Simulation summary

## ScIn2AlO6 in No. 146, neutral aluminum-on-indium antisite defect (site 2 of 2), supercell of 40 atoms
r2SCAN results
avg. 1NN radial relaxation around the defect (+ outward, − inward): -0.176 angstrom
max. displacement of host atoms: 0.248 angstrom

## Ca4Ir in No. 221, neutral calcium vacancy defect (2-fold site), supercell of 40 atoms
r²SCAN+SOC results
electronic DOS in a window of about ±0.4 eV centered on the Fermi energy: 0.611 states/eV per atom

## (010) TiCo2NiSi2 surface in No. 11, slab thickness = 3.6 Å
PBEsol results
surface energy per unit area: 2.38 J m⁻²

## NaCl-type neptunium arsenide
PBEsol results
electronic DOS in a window of about ±0.4 eV centered on the Fermi energy: 3.145 states/eV per atom
spin polarization P close to the Fermi level: 90.16 %
max. atomic spin moment ms: 3.376 Bohr magnetons
measured: ordered moment 2.5 μB (for Np)